Calculated properties

* ordered ZnSe0.5Te0.5 (space group Pmmm): vdW-DF-cx volume 20.9 Å³ per atom
* Al2PAs (space group Pmn21): GGA-PBE volume 22.2 Å³ per atom
* delta-WN (space group P-6m2): MACE-MPA-0 (machine-learned potential) volume 9.8 Å³ per atom; vs measured: volume = 10.23 Å³/atom (diffraction)
* rock-salt tantalum carbide, +1.5% uniaxial strain along [001]: revPBE volume 11.5 Å³ per atom; vs measured: unstrained TaC (Fm-3m): volume = 11.04 Å³/atom (diffraction)
* fcc silver: RPBE volume 18.5 Å³ per atom; vs measured: volume = 17.06 Å³/atom (diffraction)
* Co3NiCu (space group R3m), +0.8% uniaxial strain along [0001]: SevenNet-0 (machine-learned potential) volume 11.2 Å³ per atom
* AgBiGe2P4 (space group I-4): DFT-LDA volume 22.4 Å³ per atom
* ordered Hf0.4Zr0.6O2 (space group R-3m), at 5 GPa: GGA-PBE volume 10.8 Å³ per atom
* CdSnSe2 (space group P-6m2), at 1.5 GPa: r2SCAN+rVV10 volume 31.7 Å³ per atom
* alpha-germanium telluride (space group R3m): r²SCAN volume 27.7 Å³ per atom; vs measured: GeTe (Fm-3m): volume = 27.27 Å³/atom (diffraction)
* yttrium orthoaluminate (space group R32): SCAN volume 11.3 Å³ per atom; vs measured: YAlO3 (P63/mmc): volume = 12.34 Å³/atom (diffraction)
* cubic perovskite strontium ferrate(IV), spins alternating (001) planes: GGA-PBE volume 11.5 Å³ per atom
* ordered CaS0.5Se0.5 (space group P-6m2): PBE+D3 volume 29.7 Å³ per atom
* ordered Mg0.5Hg0.5S (space group R3m): PET-MAD-S 1.6 (machine-learned potential) volume 24.4 Å³ per atom
* RbCd2AsSe (space group I-4m2): r2SCAN+D3(BJ) volume 33.3 Å³ per atom
* NbMoS2Se2 (space group P-6m2): rev-vdW-DF2 volume 19.8 Å³ per atom
* NbSSe (space group P-6m2), -1.5% biaxial strain in the (0001) plane: PBE+D3(BJ) volume 18.9 Å³ per atom
* wurtzite indium arsenide (space group P63mc): PBE+D3 volume 29.2 Å³ per atom; vs measured: InAs (F-43m): volume = 27.79 Å³/atom (diffraction)
* hexagonal gallium nitride: DFT-LDA volume 11.2 Å³ per atom; vs measured: volume = 11.52 Å³/atom (diffraction)
* BaTiTe3 (space group P63/mmc), +1% biaxial strain in the (0001) plane: r²SCAN volume 33.1 Å³ per atom
* Mo3CrN4 (space group P-3m1): PET-OMat-S (machine-learned potential) volume 9.7 Å³ per atom
* sulfur (space group P3221), at 4.5 GPa: DFT-LDA volume 17.6 Å³ per atom; vs measured: S (Fddd) at ambient pressure: volume = 25.76 Å³/atom (298 K, diffraction)
* In5AlP6 (space group Cm): MACE-MPA-0 (machine-learned potential) volume 25.6 Å³ per atom
* VCo2Si6 (space group P-3m1): MACE-MPA-0 (machine-learned potential) volume 13.7 Å³ per atom
* MgMnTe2 (space group P-4m2): PBE+U volume 34.2 Å³ per atom
* TaNbW2Si8 (space group Cmm2), Cmm2 order with 50% unlike pairs: GGA-PBEsol volume 13.9 Å³ per atom
* WReS2Te2 (space group P-6m2): r2SCAN+D3(BJ) volume 21.6 Å³ per atom
* Hf2TiMoSi4 (space group Pm), -2% biaxial strain in the (001) plane: GGA-PBE volume 15.6 Å³ per atom
* CrTaTe4 (space group P2/m), spins alternating (010) planes: rev-vdW-DF2 volume 26.7 Å³ per atom
* hexagonal close-packed ruthenium: r2SCAN+rVV10 volume 13.4 Å³ per atom; vs measured: volume = 13.55 Å³/atom (diffraction)
* α-CsCl (space group Pm-3m): r²SCAN volume 35.4 Å³ per atom; vs measured: volume = 34.84 Å³/atom (diffraction)
* chalcopyrite copper indium diselenide (space group I-42d), +2.25% uniaxial strain along [110]: MACE-MPA-0 (machine-learned potential) volume 25.6 Å³ per atom; vs measured: unstrained CuInSe2 (I-42d): volume = 24.24 Å³/atom (diffraction)